Computed values

Calculations on a (110)-oriented surface of BaPd<sub>2</sub>PbAs in I4/mmm with DFT-r2SCAN yield a WF of 3.30 eV.
With DFT-r2SCAN, we obtain for a (10-14)-oriented surface of Bi<sub>6</sub>O<sub>8</sub>S in R-3 an E<sub>surf</sub> of 0.30 J m⁻².
With r²SCAN, against HSE06's band edges, we obtain for gallium substituting for titanium (Ga<sub>Ti</sub>) in brookite TiO<sub>2</sub> in Pbca a donor depth below E<sub>c</sub> of 3.30 eV, a defect acceptor level above the valence band edge of 0.57 eV and a depth of the defect's deepest level from the nearer band edge of 0.57 eV.
With r²SCAN+rVV10, we obtain for a neutral vacant cadmium site (Va<sub>Cd</sub>) in ordered Cd<sub>0.5</sub>Zn<sub>0.5</sub>Te<sub>0.75</sub>Se<sub>0.25</sub> in C2 a change in net magnetic moment per vacancy of 0.00 μ_B.
With DFT-r2SCAN, we obtain for the (0001) surface of DyEr3 in P63/mmc a r²SCAN adsorption energy E<sub>ads</sub> of molecularly adsorbed H<sub>2</sub> of -0.10 eV.
With DFT-r2SCAN, we obtain for Ta<sub>2</sub>B in I4/mcm (face: (0 0 1)) a Wulff-averaged surface energy of 3.28 J m⁻², an equilibrium morphology flatness of 1.09, an elongation of the equilibrium morphology of 1, an equilibrium crystal shape (ECS) sphericity Ψ of 0.97, an E<sub>f</sub> of a 5 nm nanoparticle of -0.242 eV per atom and a contribution of {001} to the surface area of the equilibrium crystal shape (ECS) of 9 %.
Calculations on NiB2O4 in C2/c with r²SCAN+U yield a V/N of 7.7 A^3/atom.
Calculations on NiAgBi2 in P-3m1 with r²SCAN+rVV10 yield a K<sub>0</sub> of 82 GPa.
With r²SCAN+rVV10, we obtain for BaScO3 in Pm-3m a G-modulus of 52 GPa and an elastic modulus of 137 GPa.
Calculations on Cu<sub>4</sub>Be in I4/mmm with DFT-r2SCAN yield an elongation of the equilibrium morphology of 1, an equilibrium morphology flatness of 1.08, a Wulff-averaged surface energy of 1.75 J m⁻², an E<sub>f</sub> of a 5 nm nanoparticle of 0.117 eV per atom and an equilibrium crystal shape (ECS) sphericity Ψ of 0.94.
Calculations on CrW<sub>7</sub>(P<sub>2</sub>O<sub>7</sub>)<sub>8</sub> in P-1 with r²SCAN+U yield a computed min. direct gap of 1.55 eV.
Calculations on SbF<sub>5</sub> in C2/c with DFT-HSE06 yield a computed energy band gap of 5.97 eV.
Calculations on a (211)-oriented surface of ullmannite-type NiSbSe (treated as non-magnetic) with r²SCAN+rVV10 yield an E<sub>surf</sub> of 0.87 J m⁻².
Calculations on Rb<sub>7</sub>Na<sub>4</sub>CaCe<sub>4</sub>F<sub>24</sub> in P1 with r²SCAN+U yield a ΔH<sub>f</sub> of -3.52 eV per atom.
With DFT-r2SCAN, we obtain for Pt<sub>2</sub>InSe<sub>3</sub> in P-3m1 a net magnetic moment μ of 0.00 μB per atom.
Calculations on ordered Hg<sub>0.2</sub>Cd<sub>0.8</sub>Te in R3m with DFT-HSE06 yield a computed min. direct gap of 1.03 eV and a computed electronic band gap E<sub>g</sub> with SOC included of 0.73 eV. In experiments on Hg0.2Cd0.8Te (alloy, F-43m), the band gap is 1.05 eV (300 K, optical transmission).